Computed values

crystal & symmetry & case & method & V/N [Å^3/atom] & expt. \\
\hline
orthorhombic Ba$_3$LaPb$_2$ & Immm & - & MACE-MPA-0 (machine-learned potential) & 43.9 & - \\
Ge5C3 & Pm & at 3 GPa & PET-OMat-S (machine-learned potential) & 13.9 & - \\
tetragonal ZrSnSe$_4$ & P-4m2 & pressure: 2 GPa & DFT (PBE) & 25.0 & - \\
Ga5AlP4As2 & Cm & - & GFN1-xTB (tight binding) & 22.7 & - \\
rhombohedral KAsGeO & R3m & - & DFT (PBEsol) & 32.2 & - \\
tetragonal TaVO$_5$ & I4mm & - & DFT (PBE) & 17.4 & TaVO5 (Pnma): volume 16.19 Å³/atom (diffraction) \\
orthorhombic Ti$_5$CN$_4$ & Immm & -2.4% [001] uniaxial strain & DFT (PBE) & 9.6 & - \\
trigonal Tl$_2$As$_2$SnS$_6$ & P-3 & - & DFT-LDA & 23.8 & volume 25.17 Å³/atom (diffraction) \\
InAgTe2 & P-421m & +4.5% biaxial strain in the (100) plane & DFT (PBE) & 30.8 & unstrained InAgTe2 (I-42d): volume 33.02 Å³/atom (diffraction) \\
Ni3Sn4 & C2/m & -3% biaxial strain in the (100) plane & PET-OMat-S (machine-learned potential) & 17.7 & unstrained Ni3Sn4 (C2/m): volume 17.86 Å³/atom (diffraction) \\
tetragonal SrAl$_2$PbO$_6$ & P4/mmm & pressure: 6 GPa & DFT (r2SCAN) & 10.4 & - \\
monoclinic PbCdS$_2$ & Cm & - & vdW-DF-cx & 23.0 & - \\
tetragonal LaGdCuO$_4$ & I4mm & - & MACE-MPA-0 (machine-learned potential) & 13.8 & - \\
monoclinic EuGaO$_3$ & C2/m & - & SevenNet-l3i5 (machine-learned potential) & 14.5 & - \\
monoclinic Y$_2$TaNbO$_8$ & C2 & -1.2% [100] uniaxial strain & MACE-MPA-0 (machine-learned potential) & 12.7 & - \\
2H-AlP & - & - & PET-OMat-S+D3(BJ) (machine-learned potential) & 20.3 & - \\
cubic HfPtSi & F-43m & - & PET-OMat-S (machine-learned potential) & 18.8 & HfPtSi (Pnma): volume 15.91 Å³/atom (diffraction) \\
α-Ti & P6$_3$/mmc & - & PET-OMat-S (machine-learned potential) & 17.3 & volume 17.66 Å³/atom (diffraction) \\
rhombohedral Li$_2$TaNbO$_6$ & R3 & (11-20) biaxial strain, ε = +1% & CHGNet 0.3.0 (machine-learned potential) & 11.2 & - \\
rhombohedral NaLiNb$_2$O$_6$ & R3 & (10-10) biaxial strain, ε = -1% & PET-OMAD-S (machine-learned potential) & 11.2 & - \\
orthorhombic TiMo & Cmmm & (001) biaxial strain, ε = +1% & AM05 & 15.6 & - \\
cubic PtIn$_2$ & Fm-3m & - & PET-OMAD-S (machine-learned potential) & 21.6 & volume 21.37 Å³/atom (diffraction) \\
rhombohedral Ta$_3$MoS$_6$ & R3 & - & PET-OMAD-S (machine-learned potential) & 17.0 & - \\
monoclinic In$_2$AlBN$_4$ & Cm & - & PET-OMAD-S (machine-learned potential) & 11.5 & - \\
Ni2AsI & R3m & at 2 GPa & PET-OMat-S (machine-learned potential) & 20.6 & - \\
ε-CoSi & - & - & revPBE & 11.1 & - \\
SnGeSi4O12 & C2 & at 8 GPa & PET-OMat-S+D3(BJ) (machine-learned potential) & 11.4 & - \\
rhombohedral VW$_2$N$_3$ & R32 & R32 ordering, 58% unlike pairs & DFT-LDA & 9.3 & - \\
rhombohedral LaBiAl$_2$O$_6$ & R32 & - & PBE+D4 & 10.9 & - \\
CuO2 & Cmcm & at 20 GPa & r2SCAN+D3(BJ) & 8.2 & CuO2 (Fmmm) at ambient pressure: volume 18.93 Å³/atom (diffraction) \\
monoclinic TaMoSe$_4$ & Cm & (100) biaxial strain, ε = +1% & PBE+D3(BJ) & 20.6 & - \\
orthorhombic HfTiO$_4$ & Pmmn & - & DFT (PBEsol) & 10.2 & - \\